DFT results

Within r2SCAN, LiZrNbAg [Pmm2] (+1% biaxial strain in the (100) plane) is found to have an electronic DOS in a window of about ±0.2 eV centered on the Fermi energy of 0.879 states/eV per atom and a mean in-plane stress (negative in compression) of 1.312 GPa. LiSc [Pm-3m, no. 221] was studied in PBEsol, where its elastic stiffness coefficient c44 equals 30.82 GPa, its Poisson's ratio ν_H in the Hill approximation equals 0.271, its longitudinal sound velocity v_l (polycrystalline) equals 5.578 km/s, its transverse wave speed c_T in a polycrystalline solid equals 3.126 km/s and its Debye temperature (elastic) equals 378.3 K. ScMnBO4 [Pmc2_1, no. 26] was studied in PBE+U, where its maximum local spin moment equals 4.620 Bohr magnetons. Within PET-OMat-S+D3(BJ) (machine-learned potential), MgZnO2 [Pmc2_1, no. 26] (+2% uniaxial strain along [100], other dimensions held) is found to have a lowest q = 0 optical phonon frequency ν_opt (minus sign if imaginary) of 100.4 cm-1. Within GFN1-xTB (tight binding), Ga3AlN4 [P3m1] (-1% uniaxial strain along [0001]) is found to have a ΔE vs. the undeformed cell of 0.701 meV/atom and a longitudinal stress in uniaxial tension (+) or compression (−) of -1.764 GPa. Mg2GeSiN4 [Pc] was studied in r2SCAN, where its a equals 5.078 Å, its b-axis length equals 5.384 Å, its lattice parameter c equals 8.255 Å, its D_calc equals 3.826 g/cm3, its average nearest-neighbour interatomic distance equals 1.838 Å and its lattice angle β of the conventional cell equals 127.8 deg. Within HSE06@PBE, an ultrathin sheet of HfPt2SSe5 (+2% uniaxial strain along a shortest lattice vector) is found to have a theoretical bandgap energy of 1.38 eV. Within rigid-ion Morse (force field), MgZnSc4O8 [F-43m, no. 216] (-1.2% uniaxial strain along [001]) is found to have an atomic volume of 11.9 A^3/atom. Within PET-OMAD-S (machine-learned potential), Be2C [Fm-3m] (-1.5% uniaxial strain along [111]) is found to have an atomic volume of 6.6 A^3/atom. In experiments on unstrained Be2C (Fm-3m), the volume is 6.77 Å³/atom (diffraction). Within PET-OMat-S (machine-learned potential), Pb4Ti2Sb2O13 [Imm2, no. 44] is found to have an atomic volume of 14.0 A^3/atom. Co2NiAgAl4 [Pmmm, no. 47] (-1.5% uniaxial strain along [100], other dimensions held) was studied in PBE, where its net spin moment equals 0.13 μB per atom. Hf2TaNbC4 [Imma, no. 74] (Imma order with 46% unlike pairs) was studied in PBEsol, where its electronic DOS in a window of about ±0.4 eV centered on the Fermi energy equals 0.288 states/eV per atom. Within PBE, delta-AuSn [P63/mmc] (at 2 GPa) is found to have an atomic volume of 23.5 A^3/atom. As measured, AuSn (P63/mmc) at ambient pressure has a volume of 22.35 Å³/atom (diffraction). 6H-GeC [P63mc] (started as P63mc) was studied in GFN1-xTB (tight binding), where its total-energy difference E − E_P3m1 equals -0.72 meV/atom. Within LDA, Zn5S2Se2Te [I-4m2] (+2% uniaxial strain along [001]) is found to have a ΔE vs. the undeformed cell of 1.451 meV/atom and a longitudinal stress in uniaxial tension (+) or compression (−) of 1.107 GPa. high quartz (silicon dioxide) (-0.8% biaxial strain in the (11-20) plane) was studied in Tersoff (force field), where its ΔE vs. the undeformed cell equals 0.864 meV/atom and its mean in-plane stress (negative in compression) equals -1.212 GPa.